First-principles data

InS (Pnnm, #58) was studied in DD-r²SCANH with spin-orbit coupling, where its DD-r2SCANH minimum direct gap minus fundamental gap equals 0.29 eV.
Within r2SCAN meta-GGA, NiTb4Li (F-43m, #216) is found to have an average volume per atom of 26 Å^3/atom.
Ni12LiCsSb2O18 (P1, #1) was studied in r²SCAN+U, where its dominant facet family's share of the equilibrium crystal shape (ECS) area equals 66 %.
the ScHgIO6 (0001) surface (P312, #149) was studied in HSE06, with the vacuum from r²SCAN+rVV10, where its ionisation potential at the HSE06 level equals 8.37 eV and its depth of the HSE06 conduction band minimum below the vacuum level equals 5.99 eV.
Rb2CuNbOTe3 (P21/c) was studied in HSE06 hybrid DFT, where its calculated band-gap energy equals 2.1 eV.
Pd7Se4 (P21212, #18) was studied in r2SCAN meta-GGA, where its bulk modulus equals 120 GPa.
Within r2SCAN meta-GGA, the Ru2GdSi (150) surface (Cmcm, #63) is found to have a work function of 4.0 eV.
Within r2SCAN meta-GGA, Sn2Co2ScLi (P-3m1, #164) is found to have a magnetovolume expansion of 12.38 % and a ΣM of 3.33 %.
Ti6Au3N4 (P3m1, #156) was studied in r2SCAN meta-GGA, where its net spin moment equals 0.0 μB per atom.
NbLiF6 (R-3, #148) was studied in optB86b-vdW, where its calculated direct gap Eg^dir equals 5.56 eV.
Within r2SCAN meta-GGA, Ta3Lu6C8 (P-31m, #162) is found to have a calculated band-gap energy of 0.0 eV.
the ZrGeTe (001) surface (P4/nmm, #129) was studied in r²SCAN+rVV10, where its work function equals 4.8 eV.
Be2GeSiP4 (I-4) was studied in a search for surface states (r²SCAN) (remark: may differ on a face or cut of like energy), where its calculated in-gap extent of unoccupied surface states below the bulk CBM equals 0.32 eV, its calculated extent of occupied surface states into the band gap equals 0.00 eV and its calculated part of the energy gap Eg taken up by surface states equals 0.32 eV.
Within r²SCAN+rVV10, In13GdSe21 (P1, #1) is found to have a formation energy per atom of -0.8 eV/atom.
Within r2SCAN meta-GGA, SrMnSiO5 (C2/c) is found to have a formation energy per atom of -2.8 eV/atom.
Within HSE06 hybrid DFT, PbVO3(OH) (Pc) is found to have a calculated band-gap energy of 3.7 eV.
Nb5Sr4O15 (C2/m, #12) was studied in r2SCAN meta-GGA, where its elongation of the Wulff polyhedron equals 1.03, its flatness of the crystal's equilibrium form equals 1.05, its dominant facet family's share of the equilibrium crystal shape (ECS) area equals 35 %, its weighted surface energy γ̄ (Wulff shape) equals 1.28 J m⁻², its formation energy of a 5 nm nanoparticle equals -2.986 eV/atom and its ECS sphericity equals 0.92.
Cu3Y8LiP4O8 (Aem2, #39) was studied in r2SCAN meta-GGA, where its modulus of rigidity equals 67 GPa and its Young's modulus (Y) equals 171 GPa.
Within r2SCAN meta-GGA, interstitial copper (Cu_i) in Cr4Gd4SiO20 (I41/a, #88) is found to have a Cu binding energy (one added atom) of -0.08 eV, a relaxation volume Ω_rel of an interstitial copper atom of -7.3 Å3 and a ΔM_tot of the cell on adding one Cu atom of 1 μ_B.
Within r2SCAN meta-GGA, ZnCu6O8 (Fm-3m, #225) is found to have a calculated band-gap energy of 0.0 eV.
Within HSE06 hybrid DFT, Re2O7 (P212121, #19) is found to have a calculated band-gap energy of 4.3 eV.
the B2 AlNi (211) surface (no spin) was studied in r2SCAN meta-GGA, where its work function equals 4.7 eV. Measurements on AlNi (CsCl structure (B2), Pm-3m) find a work function of 4.81 eV ((110) face, photoemission low-energy cutoff).
Mg3Sr2Se5 (P2/m, #10) was studied in r2SCAN meta-GGA, where its high-frequency dielectric constant ε∞ (r2SCAN) equals 4.48.
Within r²SCAN+rVV10, ordered CdSb0.125As1.875 (C2, #5) (no spin) is found to have a calculated band-gap energy of 0.6 eV.